{"compound": "Ba2CdO6Re", "space_group": "Fm-3m", "method": "DFT-r2SCAN", "site magnetic moment (max.) [μB]": 0.45, "μ_0M_s [T]": 0.08, "magnetic energy difference ΔE = E_other − EFM (lowest-energy other order) [meV per magnetic atom]": 11, "lab value": "Ba2CdO6Re (I4/m): saturation moment per atom = 0.021 μB (polycrystal, 2 K, magnetometry at 7 T)"}
{"compound": "EuPtGe", "space_group": "P213", "method": "DFT-r2SCAN", "magnetization M [μB/atom]": 2.32}